DFT results

NiPtCu8 (space group P2/m, No. 10) by SevenNet-l3i5 (machine-learned potential) -> E_form 0.0 eV/atom
SrNi2Si2 (space group I4/mmm, No. 139), -3.6% biaxial strain parallel to (001), zero out-of-plane strain by MACE-MPA-0 (machine-learned potential) -> wavenumber of the lowest-lying optical phonon at the Brillouin zone centre (negative if imaginary) 127.0 cm⁻¹
GdSnO (space group C2/m, No. 12) by r2SCAN -> magnetization M 0.0 μ_B/atom
2H-YCuO2 (space group P63/mmc), +0.8% uniaxial strain along [0001] by r2SCAN -> energy difference ΔE with respect to the unstrained lattice 0.676 meV per atom, uniaxial tensile stress (negative in compression) 1.774 GPa
Hf2TiO6 (space group C2/m, No. 12) by PBEsol -> mean atomic volume 13 Å³ per atom
Ni4HgSb (space group C2/m, No. 12) by AM05 -> density of states N(E) averaged over approximately EF ± 0.2 eV 0.730 states/eV per atom
CaWO4 (space group I41/a, No. 88) by PBEsol (remark: without LO-TO splitting) -> top zone-centre optical mode 903 cm⁻¹; vs measured: highest zone-centre phonon 910 cm⁻¹ (spontaneous Raman)
Li3PSe4 (space group I-42m, No. 121) by HSE06 -> calculated Eg (direct) 2.981 eV
V4MgC2Sb (space group P-6m2) by PBEsol -> elastic stiffness coefficient c33 219.0 GPa, elastic stiffness coefficient c44 78.53 GPa, isotropic Poisson ratio (VRH) 0.231, speed of sound (longitudinal, polycrystalline) 6.199 km s⁻¹, vt (polycrystal) 3.666 km s⁻¹, Debye temperature from elastic constants 511.0 K
L12 TiPt3 (space group Pm-3m), +2% uniaxial strain along [111], other dimensions held by PET-OMat-S (machine-learned potential) (remark: without LO-TO splitting) -> top zone-centre optical mode 167 cm⁻¹
PdAuSn4 (space group P4/mmm, No. 123) by MACE-MPA-0 (machine-learned potential) -> elastic stiffness coefficient c44 15.09 GPa, isotropic Poisson ratio (VRH) 0.377, speed of sound (longitudinal, polycrystalline) 3.350 km s⁻¹, vt (polycrystal) 1.491 km s⁻¹, Debye temperature from elastic constants 171.3 K
Rb4SSe (space group R-3m) by rVV10 -> mean atomic volume 41 Å³ per atom